O₈Se₃Te in Ama2, [010] axis strained uniaxially by -1% by SCAN+rVV10 → average volume per atom 15 Å³ per atom
BeSe₂Te₃Zn₄ in Cm, under an applied pressure of 2 GPa by HSE06 → average volume per atom 24 Å³ per atom
Sn2Pb3Se6 in C2 by r2SCAN → average volume per atom 30 Å³ per atom
Al₃InSe₄ in Pm-3m by optB88-vdW → average volume per atom 23 Å³ per atom
ZrV3C4 in Pmm2 by PBEsol → average volume per atom 12 Å³ per atom
GaAl2As3 in I-4m2, +2% uniaxial strain along [001] by GFN1-xTB (tight binding) → average volume per atom 23 Å³ per atom
zinc-blende beryllium sulfide, -0.5% equibiaxial strain in (111) by optPBE-vdW → average volume per atom 15 Å³ per atom
ZrCu2Zn in Fm-3m by optB88-vdW → average volume per atom 15 Å³ per atom; vs experiment: volume 14.75 Å³/atom (diffraction)